First-principles data

Calculations on ordered Hf₀.₅Zr₀.₅SSe in Cm with PBE+D3(BJ) yield a lattice parameter a of 13.41 Å, a unit-cell parameter b of 3.674 Å, a unit cell dimension c of 6.356 Å, a D_calc of 5.924 g/cc, a ⟨dNN⟩ of 2.581 Å and a β (conventional cell) of 118.3 °. With DFT (PBEsol), we obtain for Cu₃YS₃ in R3̄ a V/N of 16.8 Å^3/atom. Calculations on ZrTi₂SrO₆ in R32 with DFT-LDA yield a density of states within about 0.2 eV of the Fermi energy of 0.601 states/eV per atom, a spin polarisation of the electronic states near the Fermi level of 17.49 % and a max. atomic spin moment ms of 0.446 μ_B. Calculations on ordered Cd₀.₅Zn₀.₅Te in P3m1 with SCAN yield a harmonic mean of the directional hole effective masses of 0.226 mₑ. With MACE-MPA-0 (machine-learned potential), we obtain for PdLi₂O₂ in Immm (uniaxial strain ε = -1.5% along [010]) a V/N of 10.7 Å^3/atom. In experiments on unstrained PdLi2O2 (Immm), the volume is 10.41 Å³/atom (diffraction). Calculations on Zr₂HfGeO₈ in I4̄ (-0.5% biaxial strain parallel to (001)) with DFT (PBEsol) yield a V/N of 10.7 Å^3/atom. With PET-OMAD-S (machine-learned potential), we obtain for AlPN₂ in P6̄m2 (remark: doubtful: it includes the strain energy of another functional's geometry) a formation energy per atom of -0.09 eV atom⁻¹. Calculations on ScInN2 in P3m1 (-0.75% biaxial strain in the (0001) plane) with DFT (PBEsol) yield an E_strained − E_unstrained of 1.173 meV/atom and a direction-averaged in-plane stress σip (positive for tension) of -1.617 GPa. Calculations on NaAlSi in P4/nmm with r2SCAN meta-GGA yield a V/N of 20.7 Å^3/atom. Experiment gives it a volume of 21.03 Å³/atom (diffraction). Calculations on GaInO₃ in Cm with vdW-DF-C09 (remark: doubtful) yield a harmonic mean of the directional hole effective masses of 3.711 mₑ. Calculations on Pb2AlNbO6 in P4/mmm with LAK yield a conduction-band effective mass of 0.46 mₑ. Calculations on CoMnCa₂O₆ in P4/mmm with DFT (PBEsol) yield a density of states within about 0.2 eV of the Fermi energy of 0.589 states/eV per atom, a spin polarisation of the electronic states near the Fermi level of 5.70 % and a max. atomic spin moment ms of 2.378 μ_B. With r2SCAN meta-GGA, we obtain for TiNbN₂ in P4/mmm a V/N of 10.3 Å^3/atom. Calculations on MoSnSrO₆ in P312 with SevenNet-0 (machine-learned potential) (remark: without LO-TO splitting) yield a top zone-centre optical mode of 706 cm^-1. Calculations on CaHCl in P4/nmm (with the lattice vectors of SrHCl) with DFT (PBE) yield a theoretical Eg (direct) of 4.148 eV. Calculations on ordered Rb₀.₅Li₀.₅Au in P4/mmm with PET-MAD-S 1.6 (machine-learned potential) yield an elastic modulus C44 of 13.54 GPa and a Poisson's ratio (Hill) of 0.317. Calculations on PbCdSTe in P3m1 with PET-MAD-S 1.6 (machine-learned potential) yield a V/N of 34.4 Å^3/atom. With MACE-MPA-0 (machine-learned potential), we obtain for hcp Sc (remark: without LO-TO splitting) a top zone-centre optical mode of 224 cm^-1. Experimentally, it has a highest zone-centre phonon of 230.5 cm⁻¹ (inelastic neutron scattering). With DFT (PBE), we obtain for ordered In₀.₅Ga₀.₅AlO₃ in R3 a frequency of the lowest Γ-point optical mode (negative values denote imaginary frequencies) of 158.9 cm^-1. Calculations on Sr4ZrTi3O12 in Pmmm (at 6 GPa) with DFT (PBE) yield a conduction-band effective mass of 0.58 mₑ. With DFT (PBE), we obtain for Cd5Zn3S7Se in P3m1 a conduction-band effective mass of 0.12 mₑ. With DFT (PBEsol), we obtain for Pb₃S₂Se in Immm (uniaxial strain ε = +1.5% along [100]) (remark: without LO-TO splitting) a top zone-centre optical mode of 200 cm^-1. With DFT (PBEsol), we obtain for InAgSe₂ in P4/nmm (-1.5% biaxial strain parallel to (001)) a strain perpendicular to the (001) plane of 3.082 %. Calculations on PbCr2GeO6 in P4mm with LAK yield a density of states within about 0.2 eV of the Fermi energy of 0.351 states/eV per atom, a spin polarisation of the electronic states near the Fermi level of 100 % and a max. atomic spin moment ms of 2.343 μ_B. Calculations on HfGe₄SiN₈ in C2/m with GLLB-SC yield a harmonic mean of the directional hole effective masses of 0.531 mₑ. With DFT (PBE), we obtain for Li₂SbNbO₆ in R3̄ (uniaxial strain ∥ [112̄0]: +2%, transverse dimensions constant) (remark: doubtful) a conduction-band effective mass of 0.67 mₑ. Calculations on TiLaNO₂ in I2₁2₁2₁ with DFT (PBEsol) yield a formation energy per atom of -2.84 eV atom⁻¹. With GFN1-xTB (tight binding), we obtain for Ge₅Si₂C in P3m1 (-0.5% biaxial strain parallel to (0001)) a theoretical electronic band gap of 0.00 eV. With rSCAN, we obtain for TlLiCl₃ in Fm3̄m a conduction-band effective mass of 0.28 mₑ. Calculations on NiPt₅Ge₂Si₂ in Cm (-2% biaxial strain parallel to (001)) with DFT (PBEsol) (remark: doubtful: it includes the strain energy of another functional's geometry) yield an E_strained − E_unstrained of 17.95 meV/atom. With DFT-LDA, we obtain for TiAs in Fm3̄m an elastic modulus C44 of 44.74 GPa. With r2SCAN meta-GGA, we obtain for ordered Si₀.₇₅Sn₀.₂₅ in P4̄m2 (-1.6% biaxial strain parallel to (001)) a frequency of the lowest Γ-point optical mode (negative values denote imaginary frequencies) of 103.5 cm^-1.